Simulation summary

## B11 AgTi (P4/nmm)
vdW-DF-cx results
ΔH_f: -0.08 eV/atom
lab value: formation enthalpy -3.199 kJ/mol (powder, direct synthesis calorimetry)

## strontium bismuth oxide (SrBi₂O₆) (P3̄1m)
HSE06 hybrid DFT results
a-axis lattice constant: 5.541 Å
unit cell dimension c: 5.393 Å
lab value: a = 5.541, c = 5.34 Å (diffraction)

## potassium red bronze (Mo₃KO₉)
AM05 results
mean atomic volume: 14.6 Å³ per atom
lab value: volume 13.59 Å³/atom (diffraction)

## alpha-ThC2 (C2/c)
PBE0 results
mean atomic volume: 15.5 Å³ per atom
lab value: volume 14.69 Å³/atom (diffraction)

## hafnium silicide (Hf₃Si₂) (P4/mbm)
revPBE results
a-axis lattice constant: 7.062 Å
unit cell dimension c: 3.690 Å
lab value: a = 7, c = 3.671 Å (U3Si2 type)

## full-Heusler SnHfRu₂
r2SCAN0 results
ΔH_f: -1.00 eV/atom

## lithium metagermanate (Li₂GeO₃) (Cmc2₁)
RPBE results
remark: the highest of several in any direction
LO phonon frequency at Γ: 835 cm-1

## spinel cadmium chromite
PBE+U results
mean atomic volume: 11.8 Å³ per atom
lab value: volume 11.34 Å³/atom (diffraction)